* zinc-blende GaAs: PBEsol+D3(BJ) polycrystalline shear modulus in the Voigt-Reuss-Hill approximation 44.12 GPa, Young's modulus E in the Hill approximation 109.9 GPa, C11 112.1 GPa, C12 51.82 GPa, C44 56.95 GPa [measured: shear modulus 47 GPa (polycrystal, 298 K), Young's modulus 117 GPa, C11 118.8 GPa (single crystal, 298 K, adiabatic), C12 56.6 GPa (zincblende), C44 60.4 GPa]
* spinel ZnGa2O4: PBE polycrystalline shear modulus in the Voigt-Reuss-Hill approximation 77.11 GPa, Young's modulus E in the Hill approximation 200.7 GPa, C11 232.5 GPa, C12 136.0 GPa, C44 105.5 GPa [measured: Young's modulus 227 GPa (polycrystal)]
* LaPt3B [P6/mmm], -0.8% biaxial strain in the (0001) plane: PBEsol volume per atom 17 Å3/atom
* CdPbSSe [R3m]: PET-OMat-S (machine-learned potential) (remark: without LO-TO splitting) highest-frequency Γ mode without LO–TO splitting 245 cm⁻¹
* CoCuIn2 [P-6m2], at 9 GPa: PET-OMat-S (machine-learned potential) volume per atom 16 Å3/atom
* FeCoO4, two-dimensional (2D) nanosheet: PBEsol unit-cell edge length a 2.780 angstrom, unit cell dimension b 4.808 angstrom, mean distance to the closest neighbouring atom 1.856 angstrom, thickness between the outermost atoms 1.916 angstrom, first-shell O bond distance (max.) 1.869 angstrom
* SiO2 [C2], +1.2% shear strain between [100] and [010]: PBE0@PBE computed energy band gap 8.3 eV [measured: unstrained SiO2 (phase not stated): band gap 8.95 eV]
* ZrMoSi4 [Cmme]: PBE formation energy from the elements -0.4 eV per atom